## LiBeSb in P63/mmc, #194
PBE results
volume per atom: 20 Å^3/atom
experiment: LiBeSb (P63mc): volume 16.78 Å³/atom (diffraction)

## PbSrTi2O6 in P4mm, #99, -3% strain applied along the [110] axis
WC results
remark: doubtful
direction-averaged hole mass mh (harmonic mean): 1.450 m_0

## Ca5Ni2Ag in I4/mcm
PBE results
lattice parameter a: 7.621 angstrom
cell parameter along the c axis: 14.61 angstrom

## W2SSe3, sheet, +0.8% uniaxial strain in its plane, at right angles to a shortest lattice vector
r2SCAN results
remark: doubtful
EA: 4.0 eV

## ordered Ba0.5Sr0.5RuO3 in Imm2, #44
SevenNet-0 (machine-learned potential) results
lowest optical phonon frequency at Γ (imaginary shown as negative): 47.26 1/cm

## scheelite-type sodium perrhenate, +1.2% equibiaxial strain in (001)
WC results
electron effective mass m*: 3.19 m_0

## ordered Ge0.7Si0.3 in R3m, #160
PBE results
E_f: 0.0 eV/atom

## CuAu-ordered Ga0.5Al0.5N
PET-OMat-S+D3(BJ) (machine-learned potential) results
volume per atom: 11 Å^3/atom

## ordered Sc0.5Ga0.5N in P4/mmm, #123, in the ScInN2 lattice
PBE results
elastic modulus C44: 121.3 GPa

## MgZnPI in P3m1
LDA results
computed energy gap: 0.7 eV

## AlBNAs in P-6m2, at 1.5 GPa
PBE+D3 results
remark: without LO-TO splitting
top zone-centre optical mode: 963 1/cm

## ordered InGa0.5Al0.5O3 in R3, #146, +3% strain applied along the [0001] axis
PBE results
remark: doubtful
direction-averaged hole mass mh (harmonic mean): 1.595 m_0

## TiScO3 in R3c, #161
r2SCAN+rVV10 results
remark: doubtful: it includes the strain energy of another functional's geometry
E_f: -3.5 eV/atom

## CdAl7 in P4/mmm
PBEsol results
DOS within ~0.2 eV of EF: 0.420 states/eV per atom

## nickel oxide in Fm-3m, #225, +2.4% equibiaxial strain in (001)
WC results
remark: not the ground state
spin polarization near EF: -7.85 %

## TiGe in F-43m
HSE06 results
computed minimum direct band gap: 0.665 eV

## TmYAg2 in Fm-3m, #225, -0.75% equibiaxial strain in (111)
MACE-MPA-0 (machine-learned potential) results
volume per atom: 24 Å^3/atom

## YSn3 in Fm-3m, #225
PBEsol results
density: 6.935 g/cm3
mean nearest-neighbor separation: 3.259 angstrom
lattice parameter a: 7.526 angstrom
⟨d⟩ from the Sn site to its 8 NNs: 3.259 angstrom

## Ta6O in C2/m, #12
PBEsol results
volume per atom: 16 Å^3/atom

## ordered In0.75Ga0.25N in P-43m, #215
PBE results
density: 6.538 g/cm3
mean nearest-neighbor separation: 2.068 angstrom
lattice parameter a: 4.925 angstrom
⟨d⟩ from the N site to its 4 NNs: 2.135 angstrom

## ordered ZnGe0.25Si0.75N2 in P-4, #81, +0.8% equibiaxial strain in (110)
r2SCAN results
electron effective mass m*: 0.29 m_0

## wurtzite gallium phosphide
GW (G₀W₀@PBE) results
computed energy gap: 2.0 eV
experiment: GaP (P63mc): band gap 2.19 eV (nanostructure, film, 10 K, photoluminescence excitation)

## Mg4SnZnO6 in P2/m, at 6 GPa
HSE06@PBE results
computed minimum direct band gap: 1.720 eV

## ordered Al0.5Ga0.5BN2 in Amm2, #38, -1% strain applied along the [001] axis
HSE06@PBE results
computed energy gap: 4.5 eV

## ordered W0.5Mo0.5O2 in P-6m2, #187, -3% equibiaxial strain in (0001)
MS2 results
electron effective mass m*: 0.65 m_0

## ZrCoBi in F-43m, #216, +0.75% strain applied along the [110] axis
LDA results
remark: without LO-TO splitting
top zone-centre optical mode: 232 1/cm

## Ta3Hf3C2N in P3, #143
SevenNet-l3i5 (machine-learned potential) results
lowest optical phonon frequency at Γ (imaginary shown as negative): 79.88 1/cm

## C in Fd-3m
LDA results
arithmetic mean of the Voigt and Reuss shear moduli: 550.6 GPa
VRH Young's modulus: 1183 GPa
elastic modulus C11: 1109 GPa
elastic modulus C12: 140.7 GPa
elastic modulus C44: 600.0 GPa
experiment: shear modulus 535.7 GPa (diamond, isotropic polycrystal average), Young's modulus 1000 GPa (diamond, 298 K), C11 1076 GPa (diamond, single crystal, 293 K, ultrasonic), C12 125.2 GPa (diamond), C44 576 GPa (diamond, 300 K)

## ordered Si0.5Ge0.5 in P63/mmc, #194
PW91 results
volume per atom: 18 Å^3/atom

## CuAu-ordered GaAs0.5Sb0.5 in P-4m2, #115, in the Al2AsSb lattice
PBEsol results
mean nearest-neighbor separation: 2.534 angstrom
⟨d⟩ from the Ga site to its 4 NNs: 2.563 angstrom

## trigonal Te in P3221
r2SCAN+D3(BJ) results
lowest optical phonon frequency at Γ (imaginary shown as negative): 89.25 1/cm

## NbZrCrN3 in I4mm, #107, +0.5% equibiaxial strain in (001)
PBE results
DOS within ~0.4 eV of EF: 0.407 states/eV per atom
total energy per atom referenced to zero strain: 0.872 meV atom⁻¹
mean in-plane stress (negative in compression): 2.612 GPa